At the rigid-ion Morse (force field) level, rhombohedral BaTiO3 (No. 148) shows an atomic volume of 15 Å³ per atom. Measurements on BaTiO3 (R3m) find a volume of 12.84 Å³/atom (diffraction).

At the r2SCAN+D3(BJ) level, monoclinic NaHClBr (No. 8) shows an atomic volume of 25 Å³ per atom.

According to r2SCAN+rVV10, tetragonal Fe2B (No. 140) has an atomic volume of 9 Å³ per atom. Experimentally, it has a volume of 9.24 Å³/atom (diffraction).

At the PET-OMat-S (machine-learned potential) level, Au3Pd2In (P-6m2) shows an atomic volume of 18 Å³ per atom.

According to WC, tetragonal HfCoGe2 (No. 129) has an atomic volume of 16 Å³ per atom.

According to DFT (PBEsol), orthorhombic Na2HgCl4 (No. 65) has an atomic volume of 25 Å³ per atom.

According to HISS, L1₂-ordered Pt3Ag has an atomic volume of 15 Å³ per atom. In the lab, Pt3Ag (Pm-3m) shows a volume of 14.83 Å³/atom (diffraction).

At the rVV10 level, rhombohedral GeBi2Te4 (No. 166) (-1% uniaxial strain along [0001]) shows an atomic volume of 34 Å³ per atom. When unstrained GeBi2Te4 (R-3m) is measured, the volume is 29.61 Å³/atom (diffraction).